First-principles data

Within r2SCAN, GdSn3 (P4/mmm, #123) (-0.5% uniaxial strain along [110]) is found to have a density of states within about 0.4 eV of the Fermi level of 0.500 states/eV per atom, a largest spin moment on one atom of 7.186 μB, an energy relative to the unstrained cell of 0.074 meV/atom and a uniaxial stress, positive in tension of -0.236 GPa.

NbPt5Cu2 (I4/mmm, #139) was studied in r2SCAN, where its formation energy equals -0.5 eV per atom.

Within PET-OMat-S (machine-learned potential), Th3P4-type Zr3N4 is found to have a volume of 11 Å³ per atom. When it is measured, the volume is 10.94 Å³/atom (diffraction).

Within HSE06, ScHfAs (P4/nmm, #129) (remark: doubtful: it includes the strain energy of another functional's geometry) is found to have a formation energy of -1.0 eV per atom.

Within WC, ScSnN2 (P4/mmm) is found to have a density of states within about 0.2 eV of the Fermi level of 0.300 states/eV per atom and a mean Fermi velocity of 7.265 10⁵ m/s.

InTeBr (C2/m) was studied in r2SCAN+D3(BJ), where its hole mass (harmonic mean over directions) equals 0.740 m_e.

BaNiTe2O8 (R-3, #148) was studied in MS0, where its net magnetic moment equals 0.2 μB per atom.

Within r2SCAN, Si2GeO6 (C222, #21) (remark: doubtful) is found to have a hole mass (harmonic mean over directions) of 2.998 m_e.

Within r2SCAN+rVV10, GeH3BrClF (Pnma, #62) is found to have a formation energy of -0.5 eV per atom.

Sc4Ni3In (R-3m, #166) was studied in PBEsol, where its elastic constant C33 equals 173.3 GPa, its elastic constant C44 equals 37.78 GPa, its Poisson's ratio (Hill average) equals 0.338, its longitudinal speed of sound in a polycrystal equals 5.189 km/s, its transverse speed of sound in a polycrystal equals 2.567 km/s and its elastic Debye temperature equals 334.8 K.

Al8N2AsP3Sb2 (C2) was studied in r2SCAN, where its formation energy equals -0.7 eV per atom.

CdZrSi2O7 (C2, #5) (-1.5% uniaxial strain along [100]) was studied in MACE-MPA-0 (machine-learned potential), where its energy relative to the unstrained cell equals 1.430 meV/atom and its uniaxial stress, positive in tension equals -2.376 GPa.